Simulation summary

| Formula | Symmetry | Case | Method | Remark | Result | experiment |
|---|---|---|---|---|---|---|
| Li2TaNbO6 | Amm2 | at 20 GPa | DFT-PBEsol | - | length of lattice vector a 5.746 Å; b 6.192 Å; c-axis lattice parameter 6.328 Å; calculated density 5.661 g/cm3; mean distance to the closest neighbouring atom 1.786 Å; shortest Nb–neighbor distance in the first coordination shell 1.733 Å | - |
| sinoite (disilicon dinitride oxide) | - | - | DFT-PBE | - | length of lattice vector a 8.966 Å; b 5.548 Å; c-axis lattice parameter 4.896 Å; calculated density 2.733 g/cm3; mean distance to the closest neighbouring atom 1.677 Å; shortest N–neighbor distance in the first coordination shell 1.733 Å | a = 8.891, b = 5.478, c = 4.83 Å (diffraction, on the paper's own axes), density = 2.84 g/cm³ (sinoite, calculated from X-ray cell) |
| HfTi3O8 | No. 12 | uniaxial [010] strain of +3% | DFT-PBEsol | - | length of lattice vector a 9.176 Å; b 6.209 Å; c-axis lattice parameter 4.606 Å; calculated density 5.696 g/cm3; mean distance to the closest neighbouring atom 1.970 Å; shortest Hf–neighbor distance in the first coordination shell 2.051 Å | - |
| W2TiVO8 | No. 47 | -1.5% equibiaxial strain in (001) | DFT-PBE | doubtful | length of lattice vector a 2.783 Å; b 6.595 Å; c-axis lattice parameter 6.934 Å; calculated density 7.758 g/cm3; mean distance to the closest neighbouring atom 1.958 Å; shortest Ti–neighbor distance in the first coordination shell 1.945 Å | - |
| anatase titanium dioxide | - | - | DFT-PBEsol | - | length of lattice vector a 3.773 Å; c-axis lattice parameter 9.564 Å; calculated density 3.896 g/cm3; mean distance to the closest neighbouring atom 1.930 Å | a = 3.785, c = 9.513 Å (anatase, powder, diffraction database), density = 3830 kg/m³ (anatase) |
| Hf4Se3S5 | Cm | - | PBE+D3(BJ) | - | length of lattice vector a 12.61 Å; b 7.284 Å; c-axis lattice parameter 5.923 Å; calculated density 6.783 g/cm3; mean distance to the closest neighbouring atom 2.562 Å; β (conventional cell) 90.42 degrees | - |
| Ta6CN2 | No. 149 | - | DFT-r2SCAN | - | length of lattice vector a 5.331 Å; c-axis lattice parameter 4.923 Å; calculated density 15.43 g/cm3; mean distance to the closest neighbouring atom 2.164 Å; shortest C–neighbor distance in the first coordination shell 2.170 Å; maximum first-shell C–neighbour separation r_max 2.170 Å | - |
| μ-Ta7Fe6 | - | - | DFT-PBEsol | - | length of lattice vector a 4.891 Å; c-axis lattice parameter 26.61 Å; calculated density 14.47 g/cm3; mean distance to the closest neighbouring atom 2.541 Å | - |